Computed values

## alpha-BeO, under uniaxial strain of +0.8% in the [0001] direction
HSE06@PBE results
calculated smallest direct gap: 9.460 eV
measured: unstrained BeO (P63mc): band gap 10.59 eV (ground-state structure, not zinc-blende; at Γ)

## CdZnSe2 (P3m1)
B3PW91 results
calculated smallest direct gap: 1.912 eV
measured: CdZnSe2 (alloy, F-43m): band gap 2.1 eV (experimental value quoted from Adachi's 2009 compilation)